α-tellurium dioxide (-2.4% uniaxial strain along [110]) was studied in r2SCAN, where its CBM effective mass equals 0.88 mₑ.
ScAlN2 (space group P4/mmm) (-0.8% biaxial strain in the (110) plane) was studied in WC, where its computed bandgap equals 0.58 eV.
W4Mo (space group C2/m) (+2.4% biaxial strain in the (100) plane) was studied in PBEsol, where its volume equals 16.1 Å³ per atom.
Within PET-OMat-S (machine-learned potential), ScAlS2Se (space group P2/m) is found to have a min. optical phonon freq. at Γ (imag. as negative) of 72.69 cm⁻¹.
Within PBE, Ni4AgCuSn2 (space group R-3m) (+0.8% biaxial strain in the (0001) plane) is found to have an a of 4.336 Å, a lattice constant c of 21.09 Å, a density ρ of 9.337 g cm⁻³, an average nearest-neighbor distance of 2.567 Å, a shortest Sn–neighbor distance in the first coordination shell of 2.567 Å and a longest Sn bond length in the first coordination shell of 3.059 Å.
CdHgTe2 (space group P-4m2) was studied in B3LYP, where its computed bandgap equals 0.87 eV.
Within SCAN, lanthanum scandate (space group P3m1) is found to have a volume of 13.9 Å³ per atom. As measured, LaScO3 (Pnma) has a volume of 13.31 Å³/atom (diffraction).
A 2D slab of GeBi2Te4 (+0.8% biaxial strain in its plane) was studied in MACE-MPA-0 (machine-learned potential) (remark: without LO-TO splitting), where its highest Γ-point phonon frequency equals 186 cm⁻¹.
Within PBEsol, tantalum phosphide (space group P-6m2) (on the lattice of MoP) (remark: without LO-TO splitting) is found to have a highest Γ-point phonon frequency of 429 cm⁻¹. Measurements on unstrained TaP (I41md) find a highest zone-centre phonon of 411 cm⁻¹ (single crystal, Raman at room temperature).
Within PBE+D3, beta-Si3N4 (space group P63/m) is found to have a volume of 10.5 Å³ per atom. In the lab, Si3N4 (P63/m) shows a volume of 10.39 Å³/atom (150 K, diffraction).
Within PET-OMat-S (machine-learned potential), RuIr2Si6 (space group I4/mmm) is found to have an elastic constant C44 of 51.28 GPa, a Poisson's ratio (Hill) of 0.382, a polycrystalline longitudinal sound velocity of 5.578 km/s, a polycrystalline transverse sound velocity of 2.440 km/s and a Debye temperature from elastic constants of 328.3 K.
rock-salt zirconium carbide (space group Fm-3m) (+0.8% biaxial strain in the (110) plane) was studied in r2SCAN, where its computed bandgap equals 0.00 eV.